NiPd [R-3m] | PBE | magnetic moment: 0.53 μB per atom
Al3InN4 [Pm-3m], under 3 GPa pressure | LDA | lowest zone-center optical phonon frequency (negative if imaginary): 192.0 cm^-1 | average electronic part of the relative permittivity: 5.878
Pb4Se3Te [R-3m] | PET-MAD-S 1.6 (machine-learned potential) | volume: 31.0 Å³ per atom
HfWS5 [I4mm] | LDA | density of states within about 0.2 eV of the Fermi energy: 0.496 states/eV per atom
rhombohedral Al4C3, (11-20) in-plane biaxial strain of +3.6%, no out-of-plane cell relaxation | SevenNet-l3i5 (machine-learned potential) (remark: without LO-TO splitting) | top zone-centre optical mode: 724 cm^-1; vs observed: Al4C3 (R-3m): highest zone-centre phonon = 864 cm⁻¹ (the highest of six Raman-active modes, at room temperature, by Raman spectroscopy, on a powder)
GeSe, freestanding sheet, in-plane strain: +2%, biaxial | HSE06@PBE | calculated band gap: 1.44 eV
alpha-LiFeO2-type LiInO2 | r2SCAN+rVV10 | effective mass of electrons: 0.31 m_e
Ag9InBi2 [P-6m2] | optB88-vdW | volume: 21.1 Å³ per atom